First-principles data

Calculations on SrNbSbS6 (space group No. 149) (+1.5% uniaxial strain along [0001]) with DFT (PBEsol) yield a mean atomic volume of 25.0 Å³ per atom. Calculations on GeSiS2Se2 (space group No. 1) (P1 order with 67% unlike pairs) with PET-OMAD-S (machine-learned potential) yield a mean atomic volume of 24.4 Å³ per atom. Calculations on VReS2Te2 (space group Pm) with PBE+D3(BJ) yield a mean atomic volume of 20.2 Å³ per atom. Calculations on CaCu5-type LaCo5 with DFT (PBEsol) yield a mean atomic volume of 13.8 Å³ per atom. In experiments on it, the volume is 14.96 Å³/atom (diffraction). Calculations on SiGe3O8 (space group No. 5) (+1% uniaxial strain along [100]) with DFT (PBEsol) yield a mean atomic volume of 14.8 Å³ per atom. Calculations on Ge5SiN8 (space group No. 6) (+1% uniaxial strain along [001]) with MACE-MPA-0 (machine-learned potential) yield a mean atomic volume of 12.3 Å³ per atom. Calculations on GeSiO3 (space group No. 38) with r2SCAN meta-GGA yield a mean atomic volume of 11.5 Å³ per atom. With PET-OMAD-S (machine-learned potential), we obtain for LiCuB2C2 (space group Imm2) a mean atomic volume of 8.1 Å³ per atom. Calculations on Li4MgCdO4 (space group C2/m) with MACE-MPA-0 (machine-learned potential) yield a mean atomic volume of 11.4 Å³ per atom. With PET-OMat-S (machine-learned potential), we obtain for Zn2SSe (space group No. 160) a mean atomic volume of 21.9 Å³ per atom. Calculations on Sr2HfZrO6 (space group I4/m) with MACE-MPA-0 (machine-learned potential) yield a mean atomic volume of 14.2 Å³ per atom. Calculations on MgZn2O3 (space group No. 12) (-1.5% biaxial strain in the (001) plane) with DFT (PBEsol) yield a mean atomic volume of 9.4 Å³ per atom. With r2SCAN+rVV10, we obtain for fcc Ir (space group Fm-3m) a mean atomic volume of 14.2 Å³ per atom. Experimentally, Ir (Fm-3m) has a volume of 14.15 Å³/atom (diffraction). Calculations on PdAuPb4 (space group I422) with r2SCAN meta-GGA yield a mean atomic volume of 25.0 Å³ per atom. With SevenNet-l3i5 (machine-learned potential), we obtain for NiAgSn8 (space group No. 21) a mean atomic volume of 25.1 Å³ per atom. Calculations on LiBH8O7 (space group No. 2) with MACE-MPA-0+D3(BJ) (machine-learned potential) yield a mean atomic volume of 7.9 Å³ per atom. With DFT (PBEsol), we obtain for HfMoN2 (space group P-6m2) a mean atomic volume of 12.4 Å³ per atom. With r2SCAN meta-GGA, we obtain for marcasite-type FeSe2 a mean atomic volume of 16.4 Å³ per atom. In experiments on FeSe2 (Pnnm), the volume is 16.51 Å³/atom (148 K, diffraction). With DFT (PBEsol), we obtain for WMoIrCoCu4 (space group Amm2) (-0.5% biaxial strain in the (001) plane) a mean atomic volume of 12.7 Å³ per atom. With DFT (PBE), we obtain for Cs2FeCdC6N6 (space group Fm-3m) a mean atomic volume of 19.8 Å³ per atom. Calculations on B2PN (space group No. 115) with DFT (PBE) yield a mean atomic volume of 8.8 Å³ per atom. Calculations on Na3Li3P2 (space group No. 156) with SevenNet-0 (machine-learned potential) yield a mean atomic volume of 19.6 Å³ per atom. Calculations on PbCdS2 (space group No. 187) with r2SCAN+rVV10 yield a mean atomic volume of 31.3 Å³ per atom. With r2SCAN meta-GGA, we obtain for Ga7BP8 (space group No. 6) a mean atomic volume of 19.0 Å³ per atom. Calculations on wurtzite HgSe with WC yield a mean atomic volume of 29.4 Å³ per atom. Experimentally, HgSe (F-43m) has a volume of 28.07 Å³/atom (diffraction). Calculations on CoAgCu (space group No. 156) (-1.5% biaxial strain in the (0001) plane) with DFT (PBEsol) yield a mean atomic volume of 12.7 Å³ per atom. With GFN1-xTB (tight binding), we obtain for Ga4AlPAs4 (space group No. 160) a mean atomic volume of 23.2 Å³ per atom. Calculations on CdIn4As4Te (space group R3m) with r2SCAN meta-GGA yield a mean atomic volume of 29.7 Å³ per atom. With PET-OMat-S (machine-learned potential), we obtain for FeB-type YNi a mean atomic volume of 20.2 Å³ per atom. Measurements on it find a volume of 20.34 Å³/atom (diffraction). Calculations on PbSnP2 (space group R3m) (+1.5% biaxial strain in the (0001) plane) with r2SCAN+D3(BJ) yield a mean atomic volume of 31.6 Å³ per atom. Calculations on SrCo2ZrO6 (space group No. 123) (at 9 GPa) with optB88-vdW yield a mean atomic volume of 10.0 Å³ per atom. Calculations on wurtzite CdTe with TPSS yield a mean atomic volume of 36.1 Å³ per atom. Measurements on CdTe (F-43m) find a volume of 34.01 Å³/atom (diffraction).